Simulation summary

When Fe2O3 (maghemite (γ)) is measured, the saturation moment per atom is 0.486 μB (0 K). Fe2O3 (C2) was studied in DFT-r2SCAN, where its magnetization M equals 0.50 Bohr magnetons per atom.
Experiment gives Fe2MnSn (P63/mmc) a saturation moment per atom of 1.468 μB (polycrystal, 10 K). Fe2MnSn (Cmcm) was studied in DFT-PBE, where its magnetization M equals 1.76 Bohr magnetons per atom.
Mn2O3 (P21/c) was studied in r2SCAN+U+rVV10, where its magnetization M equals 0.00 Bohr magnetons per atom.
Within r2SCAN+U, NeCoF3 (I4/mcm) is found to have a magnetization M of 0.00 Bohr magnetons per atom.
Within r2SCAN+U, Cs3Co2O5Br (P3m1) is found to have a magnetization M of 0.00 Bohr magnetons per atom.
LuPt2In (C2/m) was studied in DFT-r2SCAN, where its magnetization M equals 0.00 Bohr magnetons per atom.
BaUIr2 (R-3m) was studied in DFT-HSE06, where its magnetization M equals 0.46 Bohr magnetons per atom.
Within DFT-PBE, CrGeP2 (I-42d) is found to have a magnetization M of 0.00 Bohr magnetons per atom.
ordered BiSe0.5S0.5 (P3m1) was studied in r2SCAN+rVV10, where its magnetization M equals 0.00 Bohr magnetons per atom.
Within r2SCAN+rVV10, Sr2BN2I (P6_3/mmc) is found to have a magnetization M of 0.00 Bohr magnetons per atom.
YRh2P2 (I4/mmm) was studied in DFT-r2SCAN, where its magnetization M equals 0.00 Bohr magnetons per atom.
KNaF2 (Fd-3m) was studied in DFT-PBEsol, where its magnetization M equals 0.00 Bohr magnetons per atom.